* monoclinic lanthanum orthovanadate (LaVO<sub>4</sub>) (P2<sub>1</sub>/c, monoclinic): RPBE V/N 14.8 Å3/atom [measured: volume 13.91 Å³/atom (diffraction)]
* cubic zirconium tungstate (ZrW<sub>2</sub>O<sub>8</sub>) (P2<sub>1</sub>3, cubic): revPBE+D3 (remark: D3 may have made this false) isotropic shear modulus 28.6 GPa, orientation-averaged Young's modulus 77.0 GPa, orientation-averaged Poisson's ratio 0.348, c<sub>11</sub> 131 GPa, c<sub>12</sub> 61.5 GPa, c<sub>13</sub> 61.5 GPa [measured: C11 127.6 GPa (alpha, cubic, single crystal, 300 K, pulse-echo ultrasound), C12 75.5 GPa (0 K, resonant ultrasound)]